Simulation summary

Formula; Space group; System; Theory; Result; experimental value
BaSr2Ca3Mg6 intermetallic; C2/m; -; SevenNet-0 (machine-learned potential); bulk modulus 20 GPa; -
AsCaMg2P; P3m1; -; GGA-PBEsol; effective mass of electrons 0.38 m0; -
BiFFr2H5Rb; I4mm; -; r2SCAN meta-GGA; calculated bandgap energy 2.57 eV; -
Ce2N2Se; P-3m1; -1% biaxial strain in the (0001) plane; HSE06 hybrid DFT; lowest zone-center optical phonon frequency (negative if imaginary) 119.5 cm^-1; -
Ga3InSTe3; P3m1; +2% biaxial strain in the (0001) plane, other dimensions held; r2SCAN+D3(BJ); "average nearest-neighbor distance 2.585 Å; distance from sulfur to the closest atom in its first coordination shell 2.582 Å; distance from sulfur to the furthest atom in its first coordination sphere 2.582 Å"; -
magnesium metastannate; Cmcm; -; DFT-LDA; mean atomic volume 10.6 Å³/atom; -
lithium cyanamide; R-3m; -; MACE-MPA-0 (machine-learned potential); mean atomic volume 11.2 Å³/atom; Li2CN2 (I4/mmm): volume = 11.78 Å³/atom (diffraction)
yttrium copper silicide (YCu2Si); P63/mmc; -; OFR2; formation energy from the elements -0.46 eV/atom; -
Al2AsIn4Sb5; P3m1; -; GGA-PBEsol; mean atomic volume 31.7 Å³/atom; -
ordered HfGe0.25Sn0.75; P-43m; -; r2SCAN+rVV10; mean atomic volume 32.5 Å³/atom; -
osmium selenide (Os2Se5); C2/m; -; r2SCAN meta-GGA; "mass density 7.757 g/cm^3; average nearest-neighbor distance 2.378 Å; cell parameter a 11.39 Å; lattice constant b 4.806 Å; c-axis lattice parameter 7.837 Å; cell angle beta (conventional cell) 129.3 °"; -
rock-salt TaC; Fm-3m; -; AM05; calculated bandgap energy 0.00 eV; -
δ′-niobium nitride; P63/mmc; at 10 GPa; PET-OMAD-S (machine-learned potential); bulk modulus 339 GPa; NbN (hexagonal epsilon, P63/mmc) at ambient pressure: bulk modulus = 373 GPa (ceramic, 300 K, ultrasonic measurements)
AgCu4Al3; P3m1; -; GGA-PBEsol; bulk modulus 121 GPa; -
AuC2SiTi4; P-6m2; -; HISS; calculated bandgap energy 0.00 eV; -
strontium calcium ruthenium oxide (Sr2CaRuO6); I4/m; -; HSE06 hybrid DFT; mean atomic volume 13.5 Å³/atom; -
lithium iridium telluride (LiIrTe2); P-3m1; -; r2SCAN meta-GGA; hole effective mass (harmonic mean over directions) 0.335 m0; -
molybdenum; Im-3m; +3% uniaxial strain along [001], other dimensions held; r2SCAN meta-GGA; "phonon-limited in-plane resistivity ρab at 300 K 6.220 μΩ·cm; ρph(300 K) along c 6.326 μΩ·cm; electron-phonon coupling strength λ 0.448; conduction-electron mean free path at 300 K 12.01 nm"; "unstrained Mo (Im-3m): resistivity = 5.3 μΩ cm (295 K), resistivity = 5.03 μΩ cm (near 273 K (temperature printed as 237 K)); unstrained Mo (bcc, Im-3m): electron–phonon coupling constant = 0.41"
AlPS2Se2; C2; -; GGA-PBEsol; "GH 14.72 GPa; VRH-averaged elastic modulus E 36.30 GPa; Hill-averaged Poisson ratio 0.233; vL (polycrystal) 3.603 km/s; transverse acoustic velocity vT in polycrystalline form 2.125 km/s"; -
Al2In3P4Sb; Imm2; -0.8% uniaxial strain along [100]; DD-r2SCANH; calculated minimum direct band gap 1.492 eV; -
niobium pentoxide; C2/m; +2% uniaxial strain along [001]; GGA-PBEsol; "strain energy Es 0.205 meV per atom; uniaxial stress (+ tensile, − compressive) 0.185 GPa"; -
zirconium germanate; Cmmm; +1.5% biaxial strain in the (001) plane; GAM; "strain energy Es 4.232 meV per atom; ⟨σ∥⟩ (tension positive) 4.376 GPa"; -
Ga4HgSb4Te; R3m; -1% uniaxial strain along [11-20]; GGA-PBEsol; lowest zone-center optical phonon frequency (negative if imaginary) 20.56 cm^-1; -
NaLiS; P42/mmc; -; TPSS; formation energy from the elements -1.18 eV/atom; -